DFT results

3C-SiC (space group F-43m), +2% uniaxial strain parallel to [001] by PBE (remark: without LO-TO splitting) -> highest zone-center phonon frequency 768 cm⁻¹ [experiment: unstrained SiC (3C (zinc blende), F-43m): highest zone-centre phonon 797.5 cm⁻¹ (292 K, FTIR reflectance)]
smithsonite (ZnCO3) by PBEsol -> theoretical smallest direct gap 4.538 eV
Co2NiNb (space group P4/mmm), using the NbRhCo2 cell parameters by PBEsol -> density of states within about 0.2 eV of the Fermi level 0.704 states/eV per atom, mean Fermi velocity 2.265 10⁵ m/s, spin polarisation near the Fermi level -65.04 %, largest spin moment on one atom 0.440 μB, Drude plasma energy (mean over directions) 3.543 eV, Drude plasma energy (in the basal plane) 3.649 eV
L12 Pt3Mn (space group Pm-3m), spins ferromagnetic by PBE -> density of states within about 0.4 eV of the Fermi level 0.837 states/eV per atom, spin polarisation near the Fermi level 29.48 %, largest spin moment on one atom 3.712 μB [experiment: Pt3Mn (Cu3Au type, Pm-3m): ordered moment 3.64 μB (for Mn)]
V2Hf3 (space group P3m1) by PBEsol (remark: doubtful) -> net magnetic moment 0.26 μB per atom
ZrSiS (space group P4/nmm) by PBEsol -> lattice constant a 3.523 Å, lattice constant c 7.999 Å, density 5.064 g/cm³, mean distance to the nearest neighbour 2.588 Å, shortest distance from Si to its first shell of neighbours 2.491 Å, longest distance from Si to its first shell of neighbours 2.796 Å [experiment: a = 3.55 Å (tetragonal), density 4.96 g/cm³ (tetragonal, calculated from X-ray cell)]
MoAgO3 (space group Pm-3m) by MACE-MPA-0 (machine-learned potential) -> lowest optical phonon at the zone centre (negative if imaginary) 75.86 cm⁻¹
ZnCaAsF (space group P-6m2), under an applied pressure of 6 GPa by LDA -> volume 21.4 Å³ per atom
AgCu3O2 (space group Cmce), +1% uniaxial strain along [100] by PBEsol0 -> theoretical band gap 2.57 eV
ZrSiC2 (space group R3m), -0.8% uniaxial strain parallel to [0001] by PBEsol (remark: doubtful) -> static dielectric constant 20.5
AlGa2AsSb2 (space group P3m1), biaxial ε∥ = +0.5%, (0001) plane by SevenNet-l3i5 (machine-learned potential) (remark: without LO-TO splitting) -> highest zone-center phonon frequency 314 cm⁻¹
NiTiCl6 (space group R3), -1.5% biaxial strain in the (0001) plane by rev-vdW-DF2 -> largest spin moment on one atom 1.381 μB, energy relative to the unstrained cell 2.843 meV/atom, mean in-plane stress, positive in tension -1.058 GPa
AlFeBi2O6 (space group R3) by MACE-MPA-0 (machine-learned potential) (remark: not the ground state) -> volume 12.4 Å³ per atom
TaMgO3 (space group Pm-3m) by PBE -> density of states within about 0.2 eV of the Fermi level 0.313 states/eV per atom, shear modulus (Hill average) 39.94 GPa, Young's modulus (Hill average) 112.2 GPa, elastic constant C11 382.4 GPa, elastic constant C12 101.2 GPa, elastic constant C44 10.81 GPa
NbWC2 (space group R-3m) by PBE -> formation energy -0.20 eV per atom
HfAl2SrO6 (space group Imm2) by PBEsol (remark: doubtful: it includes the strain energy of another functional's geometry) -> formation energy -3.18 eV per atom
B3Sb2As (space group Imm2), biaxial ε∥ = -0.75%, (001) plane by PBEsol -> hole mass (harmonic mean over directions) 0.215 m_e, energy relative to the unstrained cell 1.431 meV/atom, mean in-plane stress, positive in tension -1.847 GPa
InGa2N3 (space group P-3m1), -2% uniaxial strain parallel to [11-20] by HSE06@PBE -> theoretical band gap 1.31 eV
NbFeTe2Se2 (space group P-6m2) by optB86b-vdW -> formation energy -0.29 eV per atom
CuAg (space group P4/mmm), -1.5% uniaxial strain parallel to [001] by r²SCAN -> density 9.877 g/cm³, mean distance to the nearest neighbour 2.705 Å, shortest distance from Ag to its first shell of neighbours 2.705 Å, longest distance from Ag to its first shell of neighbours 2.792 Å, mean transverse strain 0.633 % [experiment: unstrained CuAg (amorphous): density 9.75 g/cm³ (metallic glass)]
TiTa2C3 (space group P-3m1) by rev-vdW-DF2 -> density of states within about 0.2 eV of the Fermi level 0.315 states/eV per atom
SnZn2Se2Te (space group P3m1), under an applied pressure of 1.5 GPa by PBE -> theoretical smallest direct gap 0.558 eV
PtNiCu2Al4 (space group Pmmm) by PBE -> volume 13.4 Å³ per atom
Mo2W (space group Fmmm), -2% uniaxial strain parallel to [001] by r²SCAN -> density of states within about 0.2 eV of the Fermi level 0.485 states/eV per atom, mean Fermi velocity 8.177 10⁵ m/s